Simulation summary

Calculations on Ge7Si [P3m1] (+1% biaxial strain in the (0001) plane) with PET-MAD-S 1.6 (machine-learned potential) yield a volume per atom of 22.9 A^3/atom.
With PBE, we obtain for trigonal Si6GeC5 [P31m] (-1% isotropic strain within the (0001) plane) a volume per atom of 11.8 A^3/atom.
With PBE, we obtain for NaSrIn3P4 [P-43m] a volume per atom of 28.4 A^3/atom.
Calculations on monoclinic CuInSn [Cm] with PBEsol yield a volume per atom of 21.2 A^3/atom.
With SevenNet-l3i5 (machine-learned potential), we obtain for rhombohedral Li2Pd3SO8 [R-3m] a volume per atom of 11.6 A^3/atom.
Calculations on B2 TmCd with LDA yield a volume per atom of 24.1 A^3/atom. Experiment gives it a volume of 24.21 Å³/atom (diffraction).
Calculations on K2GeF6 [P-3m1] (+1% uniaxial strain along [0001]) with PBEsol yield a volume per atom of 14.3 A^3/atom. Experimentally, unstrained K2GeF6 (P-3m1) has a volume of 14.13 Å³/atom (diffraction).
Calculations on A-type scandium oxide with rigid-ion Morse (force field) yield a volume per atom of 11.7 A^3/atom. Experimentally, Sc2O3 (Ia-3) has a volume of 11.80 Å³/atom (diffraction).
Calculations on trigonal InAlPSb [P3m1] with PBE yield a volume per atom of 28.2 A^3/atom.
With SevenNet-l3i5 (machine-learned potential), we obtain for Pb2ZrTiO6 [P4mm] a volume per atom of 14.4 A^3/atom.
Calculations on ScBiTi2O6 [R3] with MACE-MPA-0 (machine-learned potential) yield a volume per atom of 12.1 A^3/atom.
Calculations on 9R Li [R-3m] (+1% uniaxial strain along [0001]) with r2SCAN yield a volume per atom of 20.5 A^3/atom. Experiment gives unstrained Li (R-3m) a volume of 21.06 Å³/atom (20 K, diffraction).
Calculations on rhombohedral InAlO3 [R32] with PET-MAD-S 1.6 (machine-learned potential) yield a volume per atom of 10.5 A^3/atom.
Calculations on trigonal Ca2BrI3 [P3m1] with PBE+D3(BJ) yield a volume per atom of 37.5 A^3/atom.
With MACE-MPA-0 (machine-learned potential), we obtain for BaMnO3 [P63mc] (+0.75% biaxial strain in the (0001) plane) a volume per atom of 14.8 A^3/atom. In the lab, unstrained BaMnO3 (P63/mmc) shows a volume of 13.54 Å³/atom (diffraction).
With PBE, we obtain for orthorhombic HfTiC2 [Pmmn] (+2.25% isotropic strain within the (010) plane) a volume per atom of 11.9 A^3/atom.
Calculations on cubic NbMo3 [Pm-3m] with MACE-MPA-0 (machine-learned potential) yield a volume per atom of 17.1 A^3/atom.
With PET-OMAD-S (machine-learned potential), we obtain for orthorhombic Ti2NbTaSi4 [Pmmm] a volume per atom of 15.0 A^3/atom.
Calculations on tetragonal As4Ga3AlN8 [P-4] with PET-MAD-S 1.6 (machine-learned potential) yield a volume per atom of 12.4 A^3/atom.
With CHGNet 0.3.0 (machine-learned potential), we obtain for orthorhombic Y2Re4SiGeC2 [Amm2] (+0.8% isotropic strain within the (001) plane) a volume per atom of 16.1 A^3/atom.
With GFN1-xTB (tight binding), we obtain for CdPb3Te4 [Pm-3m] (+2.4% biaxial strain in the (001) plane) a volume per atom of 31.3 A^3/atom.
Calculations on α-zirconium [P63/mmc] with PBEsol yield a volume per atom of 22.5 A^3/atom. Experimentally, it has a volume of 23.28 Å³/atom (diffraction).
With SevenNet-l3i5 (machine-learned potential), we obtain for MgCdZn2O4 [P3m1] a volume per atom of 13.5 A^3/atom.
Calculations on trigonal ZrMoCN [P3m1] (-3% [0001] uniaxial strain) with PBEsol yield a volume per atom of 11.3 A^3/atom.